| Formula | Symmetry | Case | Method | Remark | Result | experiment |
|---|---|---|---|---|---|---|
| LuCoPO | P4/nmm | -0.75% biaxial strain in the (001) plane | PBEsol+DMFT | - | largest long-lived d-shell local moment in the paramagnetic state 0.260 μ_B; largest instantaneous d-shell magnetic moment 1.392 μ_B; mass enhancement m*/m 1.474 | - |
| orthorhombic Au4AgSn3 | Pmm2, No. 25 | +2% uniaxial deformation along [001] | PET-OMat-S (machine-learned potential) | - | softest optical mode frequency at q = 0 (negative if unstable) 23.16 cm^-1 | - |
| hexagonal Sr3BAsO3 | P6_3/mmc, No. 194 | - | DFT (r2SCAN) | - | static dielectric constant κ 11.5 | - |
| Sn2GeSi | C2 | - | PBEsol+SOC | - | density of states within about 0.2 eV of the Fermi energy 0.023 states/eV per atom | - |
| cubic NaAg3ZrSe4 | P-43m, No. 215 | - | r2SCAN+D3(BJ)-ATM | - | me* 0.30 m0 | - |
| hexagonal Ba3SrGa4Si4 | P-6m2, No. 187 | - | DFT (PBEsol) | - | bulk modulus B0 55 GPa | - |
| HgZn3S4 | P3m1 | - | hybrid DFT (HSE06) | - | computed smallest valence-to-conduction band gap at the same k-point 1.931 eV | - |
| tetragonal SnNI | P4/nmm, No. 129 | - | r2SCAN+D3(BJ) | - | mean atomic volume 22.8 Å³ per atom | - |
| orthorhombic La2CP3 | Imm2, No. 44 | keeping the La2B3C lattice | PET-OMAD-S (machine-learned potential) | without LO-TO splitting | highest phonon wavenumber at q = 0 (without LO–TO splitting) 1335 cm^-1 | - |
| orthorhombic Lu2RuP | Amm2, No. 38 | keeping the La2RuP lattice | DFT (r2SCAN) | - | computed E_gap 0.00 eV | - |
| K2HfF4BrCl | Cm | at 1.5 GPa | BLYP | - | mean atomic volume 22.0 Å³ per atom | - |
| rhombohedral In3Al5P6Sb2 | R3m, No. 160 | - | DFT (r2SCAN) | without LO-TO splitting | highest phonon wavenumber at q = 0 (without LO–TO splitting) 448 cm^-1 | - |
| monoclinic BaSr4N2Se2 | C2/m, No. 12 | keeping the BaSr4N2S2 lattice | DFT (r2SCAN) | - | mean nearest-neighbour distance 2.661 Å; average of the 7 shortest interatomic distances from the Se site 3.162 Å | - |
| GaY4N5 | Imm2 | - | DFT (PBEsol) | - | hole conductivity effective mass (directional harmonic mean) 2.359 m0; Voigt–Reuss–Hill shear modulus 27.01 GPa; isotropic Young's modulus in the Voigt–Reuss–Hill (VRH) scheme 75.29 GPa; Voigt-Reuss-Hill Poisson ratio ν_VRH 0.394; longitudinal acoustic velocity (polycrystalline average) 5.549 km/s | - |
| rhombohedral Ta2VCo3 | R-3m, No. 166 | - | DFT (LDA) | doubtful: it includes the strain energy of another functional's geometry | ΔHf -0.33 eV/atom | - |
| tetragonal ScNbAs | P4/nmm, No. 129 | - | MS-PBEl | doubtful: it includes the strain energy of another functional's geometry | ΔHf -0.91 eV/atom | - |
| CuInGe | F-43m | - | optB88-vdW | - | mean atomic volume 21.4 Å³ per atom | - |
| chalcopyrite copper gallium diselenide | I-42d, No. 122 | +0.8% uniaxial deformation along [100] | CHGNet 0.3.0+D3(BJ) (machine-learned potential) | - | mean atomic volume 21.6 Å³ per atom | unstrained CuGaSe2 (I-42d): volume = 21.76 Å³/atom (293 K, diffraction) |
| LaCuPdAu | Pmmm | - | DFT (PBEsol) | - | ΔHf -0.30 eV/atom | - |
| cubic TiO2 (titanium dioxide) | Pa-3, No. 205 | keeping the GeO2 lattice | DFT (PBEsol) | - | highest Γ-point phonon frequency of the simulation cell 752.7 cm^-1 | - |
| monoclinic Sn3SiGe4 | Cm, No. 8 | - | PET-OMAD-S (machine-learned potential) | without LO-TO splitting | highest phonon wavenumber at q = 0 (without LO–TO splitting) 328 cm^-1 | - |
| monoclinic CdN6 | C2, No. 5 | - | hybrid DFT (HSE06) | - | ΔHf 0.57 eV/atom | CdN6 (Pbca): formation enthalpy = 445 kJ/mol |
| trigonal CaCo2O6 | P-31m, No. 162 | - | MACE-MPA-0 (machine-learned potential) | doubtful: it relaxed to a cell whose proportions differ from the given one's by over 8% | mean atomic volume 11.4 Å³ per atom | - |
| BeZnSe2 | P-4m2 | - | AFQMC | - | E_coh per atom 3.435 eV/atom | - |